Measurements on CuS (P63/mmc) find a volume of 16.82 Å³/atom (55 K, diffraction).
Q: What does DFT-PBE give for covellite CuS?
A: The mean atomic volume is 17.3 Å3/atom.

Task: estimate the DFT-PBEsol result for AlBNP (P3m1).
Answer: mean atomic volume 11.4 Å3/atom

Task: estimate the PBE+D3(BJ) result for MoSbBr (P$\bar{6}$m2).
Answer: mean atomic volume 21.6 Å3/atom

Q: What does DFT-PBE give for Ho3Ni2P6 (I4/mmm)?
A: The mean atomic volume is 18.3 Å3/atom.

Experiment gives unstrained VP2O7 (P21) a volume of 12.38 Å³/atom (diffraction).
Q: What does DFT-PBE give for VP$_{2}$O$_{7}$ (P2$_{1}$) (ε$_{biax}$ = +2.4% in the (100) plane)?
A: The mean atomic volume is 13.6 Å3/atom.

Q: What does DFT (LDA) give for PbAlGeH (P3m1) (-1.5% uniaxial strain along [0001])?
A: The mean atomic volume is 17.6 Å3/atom.

Task: estimate the DFT-PBE result for Hf$_{2}$Zr$_{4}$C$_{3}$N$_{3}$ (C2/m) (ε$_{biax}$ = +2.4% in the (100) plane).
Answer: mean atomic volume 12.9 Å3/atom

When Te (P3121) is measured, the volume is 33.94 Å³/atom (diffraction).
Q: What does SevenNet-0 (machine-learned potential) give for t-Te (remark: doubtful: it relaxed to a cell whose proportions differ from the given one's by over 8%)?
A: The mean atomic volume is 33.1 Å3/atom.

Q: What does PET-OMAD-S+D3(BJ) (machine-learned potential) give for ordered MoS$_{0.75}$Te$_{1.25}$ (Pm) (ε$_{biax}$ = +1.5% in the (001) plane)?
A: The mean atomic volume is 21.2 Å3/atom.

In experiments on HgS (P3221), the volume is 23.55 Å³/atom (diffraction).
Task: estimate the DFT (LDA) result for cinnabar (HgS).
Answer: mean atomic volume 21.8 Å3/atom

Experiment gives unstrained SiO2 (C2/c) a volume of 17.22 Å³/atom (diffraction).
Q: What does non-SCC DFTB (tight binding) give for SiO2 (C2/c) (+3% uniaxial strain along [001])?
A: The mean atomic volume is 14.3 Å3/atom.

Q: What does PET-MAD-S 1.6 (machine-learned potential) give for Tl2SnPbI6 (P4/mmm)?
A: The mean atomic volume is 47.7 Å3/atom.